Compound & Symmetry & System & Functional & Remark & Result & expt. \\
\hline
W$_{3}$MoS$_{7}$Te & - & 2D slab & PW91 & doubtful & ionization potential 5.33 eV & - \\
NbW$_{4}$ & Fmmm & uniaxial strain ∥ [010]: -1% & LDA & - & theoretical band gap 0.00 eV & - \\
CoCuAl2 & P4/mmm & - & r2SCAN & - & density of states within about 0.2 eV of the Fermi level 0.260 states/eV per atom; mean Fermi velocity 7.905 10⁵ m/s; spin polarisation near the Fermi level 5.51 %; largest spin moment on one atom 0.767 μB & - \\
B2 PdAl & Pm-3m & -0.5% biaxial strain in the (110) plane & PBE & - & volume 14.5 Å³ per atom & - \\
ScTaO$_{4}$ & P$\bar{4}$m2 & - & rSCAN & doubtful: it includes the strain energy of another functional's geometry & energy of formation -3.38 eV per atom & - \\
GaTe & - & 2D slab, under an in-plane biaxial strain of +1.5% & WC & - & hole mass (harmonic mean over directions) 1.492 m_e & - \\
Ga$_{5}$AlN$_{6}$ & R3 & - & r2SCAN & - & mean electron mass 0.21 electron masses & - \\
SnGeS4 & P-421m & - & MACE-MPA-0+D3(BJ) (machine-learned potential) & - & energy of formation -0.24 eV per atom & - \\
ZrSSe & - & 2D slab, under an in-plane biaxial strain of +1% & GFN1-xTB (tight binding) & - & lowest optical phonon at the zone centre (negative if imaginary) 116.4 cm⁻¹ & - \\
Ga$_{4}$PAs$_{2}$Sb & I$\bar{4}$2m & - & PBE & without LO-TO splitting & top optical phonon 329 cm⁻¹ & - \\
HgGe$_{2}$SnTe$_{5}$ & P3m1 & - & rev-vdW-DF2 & - & energy of formation -0.08 eV per atom & - \\
CoZnSnO4 & Imma & - & PBE+U & - & volume 12.0 Å³ per atom & - \\
RuCo2NiSi8 & R3m & +2% biaxial strain in the (10-10) plane & PET-OMat-S (machine-learned potential) & - & volume 13.8 Å³ per atom & - \\
ordered ZnTe$_{0.25}$Se$_{0.75}$ & R3m & - & optB88-vdW & without LO-TO splitting & top optical phonon 243 cm⁻¹ & - \\
Mg$_{2}$GeHfO$_{6}$ & Cc & - & MS2 & doubtful: it includes the strain energy of another functional's geometry & energy of formation -2.51 eV per atom & - \\
AlCu & P$\bar{6}$m2 & uniaxial strain ∥ [1$\bar{1}$00]: -1% & PBEsol & - & volume 13.2 Å³ per atom & unstrained AlCu (C2/m): volume 14.03 Å³/atom (diffraction) \\
YSc$_{5}$N$_{6}$ & Pmmm & ε$_{biax}$ = +0.8% in the (001) plane & r2SCAN & - & energy relative to the unstrained cell 1.942 meV/atom; mean in-plane stress, positive in tension 3.575 GPa & - \\
YInAl$_{2}$N$_{4}$ & Pmm2 & - & PBEsol & doubtful & mean electron mass 0.31 electron masses & - \\
Sn5Ge4Si & R3m & - & PBE & - & volume 29.8 Å³ per atom & - \\
TiC & P6$_{3}$mc & - & PET-OMAD-S (machine-learned potential) & - & volume 11.7 Å³ per atom & TiC (Fm-3m): volume 10.13 Å³/atom (diffraction) \\
ordered Hf$_{0.125}$Ti$_{0.875}$Si & Pm & - & PET-MAD-S 1.6 (machine-learned potential) & - & volume 15.1 Å³ per atom & - \\
CuPt-ordered AlGaAs2 & R3m & - & PBE & - & bulk modulus 64 GPa & - \\
Sn$_{3}$S$_{5}$Se & P3m1 & - & PET-OMat-S+D3(BJ) (machine-learned potential) & - & energy of formation -0.51 eV per atom & - \\
Ni6GaSi & P4/mmm & - & LDA & - & lattice constant a 3.463 Å; lattice constant c 6.921 Å; density 9.002 g/cm³; mean distance to the nearest neighbour 2.421 Å; shortest distance from Ga to its first shell of neighbours 2.449 Å; longest distance from Ga to its first shell of neighbours 2.484 Å & - \\